- BrCdCs2 (Cmcm): PET-MAD-S 1.6 (machine-learned potential) bulk modulus B 8 GPa
- Nb5WSn2 (P-4m2): PET-OMAD-S (machine-learned potential) shear modulus (VRH average) 61.60 GPa, modulus of elasticity (Hill average) 164.8 GPa, C11 278.9 GPa, C12 118.4 GPa, C13 108.0 GPa, C33 295.3 GPa
- BrHISc (R3m): LAK calculated energy band gap 2.64 eV
- AlGa7N8 (P3m1): PBEsol highest Gamma-point phonon wavenumber of the calculated cell 701.0 1/cm, ΔE_mix vs. P63mc AlN and P63mc GaN 1.987 meV atom⁻¹
- As2CdK4 (R-3m): M06-2X calculated lowest direct bandgap 2.867 eV
- Mg2NiZn (P4/mmm): PBEsol bulk modulus B 77 GPa
- F6InNa2Tl (R3), under +3% shear between [0001] and [11-20]: MS0 calculated energy band gap 4.33 eV
- Zr2GeN (P63/mmc): SevenNet-l3i5 (machine-learned potential) ΔHf -1.28 eV atom⁻¹
- CaAlIn (I4/mmm): PBEsol (remark: without LO-TO splitting) highest-frequency Γ mode without LO–TO splitting 237 1/cm
- CdPbSSe (P3m1): PET-OMat-S (machine-learned potential) (remark: without LO-TO splitting) highest-frequency Γ mode without LO–TO splitting 262 1/cm
- Ti4CuGaN2 (P-6m2): PET-OMat-S (machine-learned potential) volume per atom 12.9 Å³/atom
- AsCo2S2Sb (P21): MS1 mh* (harmonic average over directions) 0.443 m_0, ΔE_mix vs. Pca21 CoAsS and Pca21 CoSbS 22.68 meV atom⁻¹
- SrSiO3 (Pm-3m), +1.5% uniaxial strain along [110]: HSE06 calculated energy band gap 4.47 eV
- AuF2 (Cmce), +2% uniaxial strain along [001]: vdW-DF2 N(E) within ~0.2 eV of EF 0.620 states/eV per atom, E(ε) − E(0) 0.396 meV atom⁻¹, applied uniaxial stress (σ > 0 for tension) 0.361 GPa
- CuGaI4 (I-4), external pressure of 1 GPa: PBEsol+D3(BJ) volume per atom 30.8 Å³/atom; vs expt.: CuGaI4 (I-4) at ambient pressure: volume = 35.91 Å³/atom (diffraction)
- As5Ti4 (I4/m): r2SCAN lowest ω_opt(Γ) (< 0 if imaginary) 100.6 1/cm
- AlRh2Zn (P4/mmm): SCAN calculated energy band gap 0.00 eV
- Ba2O4Ta (I4/mmm), external pressure of 4 GPa: PBEsol lowest ω_opt(Γ) (< 0 if imaginary) 96.76 1/cm
- PtRhTaZn (I-4m2): PET-OMat-S (machine-learned potential) (remark: without LO-TO splitting) highest-frequency Γ mode without LO–TO splitting 189 1/cm
- AuNb3 (Pm-3n): HISS lowest ω_opt(Γ) (< 0 if imaginary) -45.05 1/cm
- RbSTl (P3m1): r²SCAN0 calculated energy band gap 3.04 eV
- Ga2RuV5 (P-4m2): r2SCAN (remark: doubtful) resistivity ρ at 300 K 151.1 μΩ cm
- CaCdCu4O6 (Pmm2), -3% isotropic strain within the (100) plane: r²SCAN+SOC N(E) within ~0.4 eV of EF 0.286 states/eV per atom, E(ε) − E(0) 7.756 meV atom⁻¹, average of the two in-plane principal stresses (tension taken as positive) -3.570 GPa
- CdCu2S4Si (Pmn21), external pressure of 10 GPa: r2SCAN calculated lowest direct bandgap 1.864 eV; vs expt.: CdCu2S4Si (orthorhombic, Pmn21) at ambient pressure: band gap = 2.45 eV
- PbB2ZrO6 (R-3): HSE06 calculated energy band gap 5.46 eV
- Mn2Sb2Sr (P-3m1): r²SCAN+SOC (remark: not the ground state) magnetic moment 1.75 μB per atom
- F3K2Rb (Immm): PBEsol calculated energy band gap 5.14 eV
- BGa2NP2 (Cm): vdW-DF2 ΔHf -0.25 eV atom⁻¹
- CaSnO2S (P4mm): rMS-RPBEl calculated energy band gap 0.78 eV
- CdHgSe4Zn2 (P-42m), under +4.5% shear between [110] and [001]: r2SCAN calculated energy band gap 0.76 eV
- Ca8N2Sb2TeSe (Amm2): r²SCAN0 volume per atom 25.3 Å³/atom
- Cl2HK3 (P-3m1): r2SCAN lattice constant a 4.319 angstrom, unit cell dimension c 10.63 angstrom, ρ_calc 1.830 g/cm3, avg. NN distance rNN 3.032 angstrom, shortest Cl nearest-neighbour distance 3.117 angstrom, distance from Cl to its farthest first-shell neighbor 3.118 angstrom